normal spinel Zn2SnO4, N_O center, 12.5% N; B3LYP (remark: doubtful); calculated widest gap near the Fermi level: 0.419 eV
beta-Sn3N4 (0001), 3.5 Å film; PBE; ionization potential: 6.05 eV [observed: Sn3N4 (Fd-3m): ionisation energy = 5.9 eV (film)]